[PBEsol] BaNiBr6 (#166): density of states within about 0.2 eV of the Fermi level = 0.359 states/eV per atom, shear modulus (Hill average) = 11.56 GPa, Young's modulus (Hill average) = 29.94 GPa, elastic constant C11 = 30.18 GPa, elastic constant C12 = 14.74 GPa, elastic constant C13 = 21.24 GPa
[PBEsol] ZnCdAt4 (#17), SL with (m, n) = (2, 2): bulk modulus = 10 GPa
[r2SCAN] CdHg4SSe4 (#119) (remark: without LO-TO splitting): top optical phonon = 231 cm-1
[WC] KBaAs (#216) (remark: without LO-TO splitting): top optical phonon = 130 cm-1
[LDA (VWN)] Cs2HgPo2 (#12): hole mass (harmonic mean over directions) = 0.499 m_e
[LDA] ZrNb3C4 (#221): computed band gap = 0.00 eV
[r2SCAN] Sc3TiAu4 (#123): volume = 18.8 Å³/atom
[LDA] W3Ir5 (#38): computed band gap = 0.00 eV
[r²SCAN+rVV10] TiNiGe (P-62m), on the lattice of TiPdGe: computed band gap = 0.00 eV
[PBEsol] BeZnSTe (R3m), +1.6% uniaxial strain along [0001]: energy relative to the unstrained cell = 1.844 meV/atom, uniaxial stress, positive in tension = 1.933 GPa
[PBEsol] Na4SSe (#166) (remark: without LO-TO splitting): top optical phonon = 210 cm-1
[r2SCAN] Cu2CdPbS4 (#121), in the Cu2CdGeS4 lattice: lowest optical phonon at the zone centre (negative if imaginary) = 38.12 cm⁻¹
[N12] TaVIr2O8 (#71), -1% isotropic strain within the (001) plane: density of states within about 0.4 eV of the Fermi level = 0.481 states/eV per atom, largest spin moment on one atom = 0.000 μB
[PET-MAD-S 1.6 (machine-learned potential)] MgCdS2 (P1): energy of formation = -1.19 eV/atom
[LDA] HfPdCuIn (#44): density of states within about 0.4 eV of the Fermi level = 0.408 states/eV per atom
[GFN1-xTB (tight binding)] B2PAs (#115), -3.6% uniaxial strain parallel to [100]: energy relative to the unstrained cell = 17.70 meV/atom, uniaxial stress, positive in tension = -12.97 GPa
[PBEsol0] HfTi4S10 (#12), -1.6% isotropic strain within the (001) plane: computed band gap = 1.22 eV
[HSE06] Au4Al (#87): volume = 16.9 Å³/atom; vs lab value: Au4Al (P213): volume = 16.59 Å³/atom (diffraction)
[r2SCAN] 15R-zinc monosulfide, +2.4% uniaxial strain parallel to [11-20]: static permittivity = 8.6; vs lab value: unstrained ZnS (F-43m): static permittivity = 8.9 (300 K, oscillator fit to infrared reflectivity)
[SOGGA] TaAgAl (#107): resistivity times mean free path, ρλ (in the basal plane) = 14.98 10⁻¹⁶ Ω m², resistivity times mean free path, ρλ (along c) = 14.83 10⁻¹⁶ Ω m²
[LDA] W2Nb (#63), +1.2% isotropic strain within the (100) plane: volume = 16.2 Å³/atom
[PBEsol] Si2CN4 (#41), +2.4% uniaxial strain parallel to [100]: volume = 13.5 Å³/atom
[HSE06] In2AlGaS4 (C2): computed smallest direct gap = 1.284 eV
[r2SCAN] Al5Sb3As2 (#8), (001)-plane biaxial strain: +2.25%, cell clamped out of plane: lowest optical phonon at the zone centre (negative if imaginary) = 67.13 cm⁻¹
[r2SCAN] TiPdGe (#194): energy of formation = -0.62 eV/atom
[r2SCAN] Pt3Cd2Cu (#164) (remark: without LO-TO splitting): top optical phonon = 236 cm-1
[AM05] Zn4RhNi (I4/mmm) (remark: doubtful: it includes the strain energy of another functional's geometry): energy of formation = -0.09 eV/atom
[r²SCAN+rVV10] YAu2Si2 (#139): density of states within about 0.2 eV of the Fermi level = 0.226 states/eV per atom
[r²SCAN+D3(BJ)-ATM+SOC] LaHf2Zn3In6 (#12) (remark: doubtful): energy of mixing from HfZnIn2 and LaZnIn2 in the P4/mmm structure = 14.14 meV/atom
[HSE06] Ir6SiGe (I-42m), +0.75% uniaxial strain along [001]: volume = 13.8 Å³/atom
[r2SCAN] Al5P3O3 (#25): density = 2.331 g/cm³, mean distance to the nearest neighbour = 1.945 Å, lattice constant a = 3.504 Å, lattice constant b = 10.70 Å, lattice constant c = 5.244 Å, mean distance from the P site to its 4 nearest neighbours = 2.333 Å
[MACE-MPA-0 (machine-learned potential)] NiSi2 (Pnnm), on the lattice of PtSi2: lowest optical phonon at the zone centre (negative if imaginary) = 88.22 cm⁻¹